According to HSE06+D3, a two-dimensional crystal of In$_2$Te$_3$ (C2/m, #12) (1 monolayer) has an E$_{vac}$ − E$_{VBM}$ of 5.28 eV.
According to r2SCAN, the (1 0 0) facet of TbCuSb$_2$ (P4/nmm, #129) (4.3 Å thick film) (remark: doubtful: the cell isn't fully relaxed) has a magnetic moment of 1.47 μB per atom.
Measurements on HfO2 (P21/c) find a volume of 11.53 Å³/atom (diffraction). At the r2SCAN level, anatase HfO$_2$ shows an average volume per atom of 13.8 Å³/atom.
According to r2SCAN+SOC, cadmium on the gold site (CdAu) (site 1 of 3) in Sr$_2$MgAu$_4$In$_3$ (C222, #21) (1-in-12 replacement) has a density of states N(E) averaged over approximately E$_F$ ± 0.4 eV of 0.459 states/eV per atom.